Simulation summary

Within r2SCAN+rVV10, Ba$_{3}$Te$_{4}$O$_{11}$ (P$\bar{1}$) is found to have a calculated density of 5.60 g/cm³, an energy above the lowest-energy combination of other phases of -12 meV atom⁻¹ and a cohesive energy per atom of 4.67 eV atom⁻¹.

Within a hybrid's calculation of manganese's light (HSE06 ΔSCF on r2SCAN+U's structure, scaled to measurement), Ca$_{20}$Ge$_{9}$Si$_{3}$O$_{44}$ (P1) is found to have a Mn²⁺ photoluminescence (PL) energy of 2.134 eV.

Within the study of a defect (r2SCAN, against HSE06's band edges), the $\mathrm{Ni_{i}}$ defect in In$_{3}$Ga$_{5}$O$_{12}$ (Ia$\bar{3}$d) is found to have an energy of formation of the defect with the Fermi energy at the gap centre, in the growth limit that favours it of 0.11 eV and a formation energy of the interstitial with the Fermi level at midgap, referenced to the pure element of 0.11 eV.

Within DFT-r2SCAN, Hf3NiSi3 (C2/m) is found to have a net spin moment of 0.00 μB/atom.

Within DFT-PBEsol, Pt$_{5}$TlAs (P4/mmm) is found to have a modulus of rigidity (G) of 56 GPa and an elastic modulus of 154 GPa.

Within r2SCAN+rVV10, InSb$_{3}$O$_{6}$ (R$\bar{3}$) is found to have a net spin moment of 0.00 μB/atom.

RuAsS (P2$_{1}$) was studied in r2SCAN+rVV10, where its theoretical band gap E$_{g}$ equals 0.41 eV. As measured, RuAsS (arsenopyrite type, P21/c) has an optical gap of 1.2 eV (298 K, approximate, diffuse reflectance).

Sc2Ti2O7 (C2/m) was studied in derived from HSE06, and from the study of self-trapping (r2SCAN, with the carrier's self-interaction removed), with any spin-orbit correction, where its theoretical band gap (including any spin-orbit correction) minus the self-trapped electron level depth equals 4.12 eV.